* B2O3 (Cmcm): GW (G₀W₀@r2SCAN) theoretical band gap 9.36 eV; vs observed: B2O3 (amorphous): optical gap 7.2 eV (UV absorption edge)
* CuI12K5Pb3 (P1, No. 1): HSEsol theoretical band gap 3.24 eV
* CaIn2S4 (Pnma): HSE06 theoretical band gap 2.97 eV; vs observed: CaIn2S4 (Fd-3m): optical gap 2.03 eV (powder, direct, hydrothermal microspheres, UV-Vis DRS Tauc plot)
* 2H-MoTe2 (P63/mmc): HSE06 theoretical band gap 1.13 eV; vs observed: band gap 0.88 eV (2H, 300 K, infrared measurement at ambient conditions)